Simulation summary

Compound  Symmetry  Case  Theory  Remark  Result  expt.
Ge5Si3  Cm  +3% biaxial strain in the (001) plane  r²SCAN  -  d_max from Si to its first coordination shell 2.459 Å; out-of-plane strain normal to (001) -1.661 %  -
trigonal GeBi4Te7  P-3m1  under biaxial strain of +3% in the (0001) plane  GW (G₀W₀@PBE)  doubtful: the step to a band edge, which was taken from another method's bands, may not hold here  theoretical Eg^dir 0.452 eV  unstrained GeBi4Te7 (P-3m1): band gap 0.21 eV (powder, temperature dependence of resistivity in the intrinsic region)